First-principles data

crystal & symmetry & case & functional & remark & result & experiment \\
\hline
Zr$_2$CuAl & No. 225 & - & r2SCAN & - & E$_{form}$ -0.28 eV per atom & - \\
Ba$_3$VO$_5$ & No. 130 & - & r²SCAN+U & - & mean atomic volume 17.6 Å³/atom & - \\
NaAu2Al2 & P4/nmm & (101) surface & r2SCAN & - & surface energy σ 0.78 J/m^2 & - \\
ErInF$_6$ & No. 225 & - & r²SCAN+rVV10 & - & E$_{form}$ -3.62 eV per atom & - \\
YIrSi & No. 62 & - & r2SCAN & - & density ρ 9.56 g/cc; E$_{hull}$ (compound itself excluded from the hull) -23 meV atom⁻¹; cohesive energy (E$_{coh}$) 6.45 eV per atom; DOS at the Fermi level 0.33 per eV per atom & - \\
Mn15Ni16Ru & Fm-3m & - & r2SCAN & - & shear modulus G 57 GPa; Young's modulus of elasticity 152 GPa & - \\
Cd(C6H4N5)2·2H2O & P21/c & - & HSE06 & - & calculated electronic band gap 4.37 eV & - \\
calcium tungstate & No. 88 & element: O, temperature: 1200, vacancies: 2 & PET-MAD, by classical dynamics & - & base-10 logarithm of the oxygen tracer diffusivity D* (or its upper bound) at 1200 K and 2% vacancies on the O sublattice, by MD using a universal MLIP -7.47 cm²/s; log₁₀ of the MD-simulated 1200 K O ionic conductivity σ (O vacancy fraction 2%, universal MLIP, may be an upper limit) -2.01 S/cm; activation energy for O diffusion with 2% O vacancies from MD with a universal potential 0.80 eV & - \\
LiIn$_2$PSe$_2$ & No. 119 & - & r²SCAN+rVV10 & - & ΔE for the lowest-energy site swap of two unlike atoms 1.00 eV & - \\
CuZnGaSe$_3$ & No. 8 & - & HSE06 & - & calculated electronic band gap 1.16 eV & - \\
CaHg(CO$_3$)$_2$ & No. 148 & - & r2SCAN & - & density ρ 4.88 g/cc; E$_{hull}$ (compound itself excluded from the hull) -4 meV atom⁻¹; cohesive energy (E$_{coh}$) 5.21 eV per atom & - \\
Zn2Ni3SbO8 & P4332 & (211) surface & r2SCAN & - & surface energy σ 1.38 J/m^2 & - \\
ZrVO4 & P2/c & - & r²SCAN+U & - & density ρ 5.48 g/cc; E$_{hull}$ (compound itself excluded from the hull) 5 meV atom⁻¹ & - \\
calcium gallate & No. 33 & - & r2SCAN & - & mean atomic volume 13.0 Å³/atom & volume 12.69 Å³/atom (diffraction) \\
niobium & - & ISPIN = 1 & r2SCAN & - & E$_{form}$ 0.00 eV per atom & - \\
Sn5Te6 & R-3m & (0001) surface & the study of adsorption in HSE06 (starting from r²SCAN's structures) & - & HSE06 ΔE$_{ads}$(H) 0.57 eV & - \\
Mg$_3$PaN$_4$ & No. 13 & - & r2SCAN & - & total magnetic moment per atom 0.12 μ_B/atom & - \\
HfZr$_4$N & No. 194 & - & r2SCAN & - & density ρ 7.81 g/cc; E$_{hull}$ (compound itself excluded from the hull) 62 meV atom⁻¹; cohesive energy (E$_{coh}$) 6.30 eV per atom; DOS at the Fermi level 0.84 per eV per atom & - \\
LiNdO$_2$ & No. 14 & (111) slab & r2SCAN & - & surface energy σ 1.12 J/m^2 & - \\
Fe$_2$Co$_3$Ge & No. 164 & (01-11) slab & r2SCAN & - & surface energy σ 2.39 J/m^2 & - \\
Ba$_2$Au$_2$In & No. 15 & - & r2SCAN & - & E$_{form}$ -0.73 eV per atom & - \\
HfCuAl & No. 38 & (100) slab & r2SCAN & - & adsorption energy E$_{ads}$ of F at the r2SCAN level -2.314 eV & - \\
Sb3O4F & P2/c & - & r²SCAN+rVV10 & - & E$_{form}$ -1.62 eV per atom & - \\
TmCl2F & Immm, #71 & - & r²SCAN+rVV10 & 4f levels left out & calculated electronic band gap 4.97 eV & - \\
SrCu$_4$Ag & No. 65 & (110) slab & r2SCAN & - & surface energy σ 1.09 J/m^2 & - \\
La$_2$MgO$_2$Se$_2$ & No. 72 & - & r2SCAN & - & density ρ 5.26 g/cc; E$_{hull}$ (compound itself excluded from the hull) 87 meV atom⁻¹; cohesive energy (E$_{coh}$) 5.72 eV per atom & - \\
GaAlTe$_3$ & No. 9 & (010) slab & r²SCAN+rVV10 & - & E$_{vac}$ − E$_{VBM}$ 5.16 eV & - \\
Fe2Co5 & C2/m & - & r2SCAN & 69% if the elements aren't told apart & largest {hkl} Wulff area fraction 23 % & - \\
La3AlC & Pm-3m & - & r²SCAN+rVV10 & - & total magnetic moment per atom 0.00 μ_B/atom & - \\
Li$_2$In$_2$SiSe$_6$ & No. 9 & (201) slab & r²SCAN+rVV10 & - & surface energy σ 0.48 J/m^2 & - \\
Sc$_2$TiO$_5$ & No. 63 & - & r²SCAN+U & - & mean atomic volume 12.5 Å³/atom & - \\
Y$_5$Ga$_3$ & No. 193 & - & r²SCAN+rVV10 & - & mean atomic volume 26.2 Å³/atom & Y5Ga3 (P4/ncc): volume 25.85 Å³/atom (diffraction) \\